Simulation summary

Crystal, Space group, Case, measured, Functional, Remark, Result
HfSi₅N₈, "R3̄m, No. 166", -, -, MACE-MPA-0 (machine-learned potential), without LO-TO splitting, highest optical phonon frequency at Γ 930 cm⁻¹
zinc-blende LiI, "F4̄3m, No. 216", -, LiI (phase not stated): electronic permittivity 3.8 (square of refractive index), PBEsol, -, mean high-frequency relative permittivity 3.290
Ti3SeS2, Cm, -0.8% uniaxial strain along [100], -, LDA, doubtful, mean density of states in a window of roughly ±0.2 eV centred on EF 0.205 states/eV per atom
CuGa5Se8, F-43m, on the lattice of CuAl5Se8, -, r2SCAN, -, mean density of states in a window of roughly ±0.4 eV centred on EF 0.206 states/eV per atom
Al₄NPAs₂, "R3m, No. 160", -, -, MACE-MPA-0 (machine-learned potential), -, single-crystal elastic constant C44 30.92 GPa
zinc-blende AlP, -, -, "band gap 2.45 eV (300 K, indirect absorption edge)", GW (G0W0@PBE), -, calculated E_gap 2.3 eV
Ga₃Al₂NAs₄, "R3m, No. 160", -, -, MACE-MPA-0 (machine-learned potential), -, single-crystal elastic constant C44 26.26 GPa
ordered Hf₀.₇₅Ti₀.₂₅O₂, "P2/m, No. 10", at 1.5 GPa, -, GLLB-SC, -, calculated E_gap 4.5 eV